Calculated properties

r2SCAN+rVV10 gives Sn2HfY2Pb6Te13 (space group P-1, triclinic) a volume of 34.5 Å³/atom.
r2SCAN+rVV10 gives Ti3Bi2K2O10 (space group Aea2, orthorhombic) a formation energy of -2.61 eV/atom.
r2SCAN meta-GGA gives PtS (space group P42/m, tetragonal) a density of 10.96 g/cm³, an energy above competing phases of 36 meV/atom and a cohesive energy of 4.83 eV/atom. As measured, PtS (P42/mmc) has a cohesive energy of 921 kJ/mol (heats of formation). As measured, PtS (cooperite, P42/mmc) has a density of 10.254 g/cm³ (X-ray).
r2SCAN meta-GGA gives Al4Ga2AuCu5O12 (space group P2/m, monoclinic) an electronic permittivity by r2SCAN of 5.63.
r2SCAN meta-GGA gives In3TlAs2P2 (space group Cmm2, orthorhombic) a bulk modulus of 59 GPa.
r2SCAN meta-GGA gives a (110)-oriented surface of La5NSe4 (space group P-1, triclinic) a surface energy of 0.54 J/m2.
r2SCAN meta-GGA gives Lu8Si8O27 (space group P1, triclinic) a net magnetic moment of 0.00 μB/atom.
r2SCAN+rVV10 predicts that Li9B6As (space group P63/mcm, hexagonal) has a density of 1.71 g/cm³, an energy above competing phases of 62 meV/atom, a cohesive energy of 3.78 eV/atom and a states at Fermi level of 0.07 per eV per atom.
r2SCAN meta-GGA gives Bi3NiBa5 (space group P63/mcm, hexagonal) a density of 6.22 g/cm³, a cohesive energy of 3.25 eV/atom and a states at Fermi level of 0.152 per eV per atom.
r2SCAN meta-GGA predicts that Ti5Al2N3 (space group R-3m, rhombohedral) has a shear modulus of 132 GPa and a Young's modulus of 320 GPa.
r2SCAN meta-GGA gives the (001) surface of BaAl2C2 (space group I4/mmm) a work function of 1.75 eV.
the study of doping limits (r2SCAN, against HSE06's band edges) predicts that AgZn2GaO4 (space group I-42m) has a n-type doping limit below the conduction-band bottom of -0.23 eV, a p-type doping limit above the valence-band top of 1.27 eV and a lower doping limit of -0.23 eV.
HSE06 hybrid DFT gives CuB3O5 (space group P212121, orthorhombic) a net magnetic moment of 0.00 μB/atom.
r2SCAN+rVV10 gives Hf5Sc17CsSe24S12 (space group P1, triclinic) a shear modulus of 33 GPa and a Young's modulus of 80 GPa.
r2SCAN meta-GGA predicts that SnIr2Sb4Te (space group Pnnm, orthorhombic) has a volume of 25.6 Å³/atom.
r2SCAN meta-GGA gives a (011)-oriented surface of NbInK2O5 (space group Ima2, orthorhombic) a surface energy of 0.64 J/m2.
r2SCAN+rVV10 gives Sc6K2Te9 (space group P-62m, hexagonal) a density of 4.69 g/cm³, an energy above competing phases of 26 meV/atom, a cohesive energy of 4.36 eV/atom and a states at Fermi level of 0.40 per eV per atom.
r2SCAN meta-GGA predicts that LiB6N4 (space group P-3m1, trigonal) has a calculated band gap of 0.29 eV.
HSE06 hybrid DFT predicts that Ga16ZnLa8O35 (space group C2/m, monoclinic) has a net magnetic moment of 0.00 μB/atom.
r2SCAN meta-GGA gives Ba3Ta3O10 (space group Cmmm) a density of 7.53 g/cm³, an energy above competing phases of 55 meV/atom, a cohesive energy of 6.86 eV/atom and a states at Fermi level of 0.19 per eV per atom.
r2SCAN meta-GGA predicts that Rh5Co2Mg4As3P3 (space group P4/mmm, tetragonal) has a bulk modulus of 146 GPa.
r2SCAN meta-GGA gives a (11-20)-oriented surface of PdNa2C2 (space group P-3m1, trigonal) a surface energy of 0.49 J/m2.
r2SCAN meta-GGA gives GaHf (space group Pnma, orthorhombic) a formation energy of -0.60 eV/atom.
r2SCAN meta-GGA gives the (100) surface of RbV3O8 (space group P21/m) a surface energy of 0.20 J/m2.
r2SCAN meta-GGA predicts that Mn2Y2B7C (space group Pmc21, orthorhombic) has a volume of 9.6 Å³/atom.
r2SCAN+rVV10 predicts that SnK2CsBS5 (space group C2/c, monoclinic) has a volume of 28.0 Å³/atom.
a learned potential, in random cells that it relaxed and DFT didn't predicts that Co5FeHf2B2 (space group P4/mbm, tetragonal) (pair: Fe Hf) has an ordering energy by a learned potential, in cells that it relaxed and DFT didn't of 87 meV per atom.
r2SCAN+rVV10 gives BiLiNaCs (space group P-3m1, trigonal) a net magnetic moment of 0.00 μB/atom.
HSE06+D3 predicts that Bi2In4S9 (space group P21/m) has a formation energy of -0.63 eV/atom.
a hybrid's calculation of manganese's light (HSE06 ΔSCF on r2SCAN+U's structure, scaled to measurement) gives Ca5Mg4(AsO4)6 (space group I4122) an energy of Mn²⁺'s emission of 2.01 eV.
r2SCAN+rVV10 gives Zn2Cd2PSe2Br (space group Pc, monoclinic) a bulk modulus of 51 GPa.
HSE06+D3 predicts that Al4GaRhNi4 (space group R3m, rhombohedral) has a calculated band gap of 0.00 eV.